Simulation summary

Crystal  Symmetry  System  Theory  Remark  Result  measured
YInSi2O7  C2  -  DFT (PBEsol)  -  static ε_r 9.2  -
GeSb2Se4  R3m  -  rev-vdW-DF2  doubtful: the gap is so narrow that the bands may be inverted  average electron effective mass 0.15 mₑ  -
GaAl3As4  Pm  neutral O interstitial, 32-atom cell  HSE06@PBE  -  calculated largest eigenvalue gap in the neighborhood of the Fermi level 1.831 eV; calculated electronic gap between occupied and empty levels 1.831 eV  undoped Ga0.25Al0.75As (alloy, F-43m): band gap 2.0 eV (300 K, indirect, Schottky barrier photoresponse)
Ge4STe3  Cm  Ge_S[0], supercell size: 32 atoms  DFT (PBE)  -  calculated largest eigenvalue gap in the neighborhood of the Fermi level 0.256 eV; calculated electronic gap between occupied and empty levels 0.000 eV  -
α-NaFeO2-type KBiS2 (11-20) surface  -  4.2 Å thin film  HSE06@PBE  -  valence band maximum below the vacuum level 5.08 eV  -
Al2PAs  R3m  V_Al[0] (next to 1 As and 3 P), supercell size: 28 atoms  DFT (PBE)  -  mean radial displacement of the defect's first coordination shell (positive outward) 0.019 Å; largest host-atom relaxation distance 0.190 Å  -
Nb2CN (100) surface  Imm2  6.0 Å thin film  DFT (PBE)  -  DOS within ~0.2 eV of E_F 0.693 states/eV per atom  -
Hf5N5S2  C2/m  -  DFT (PBE)  -  DOS within ~0.4 eV of E_F 0.099 states/eV per atom  -
K2ZrO3  Pnma  O_i[0], supercell size: 24 atoms  r2SCAN meta-GGA  -  largest host-atom relaxation distance 0.353 Å  -
MgZnO2  R-3m  (11-20) surface, 4.5 Å film  PBE0@PBE  -  calculated direct gap E_g,dir 2.697 eV  MgZnO2 (alloy, P63mc): band gap 4.5 eV (film)
Be2Cd2Se3Te  Pmm2  -  PBE+D3(BJ)  doubtful  hole eff. mass (directional harmonic avg.) 0.518 mₑ  -
Ga3Al3As3Bi2Sb  Cm  -  DFT-LDA  doubtful: it includes the strain energy of another functional's geometry  ΔH_f -0.17 eV per atom  -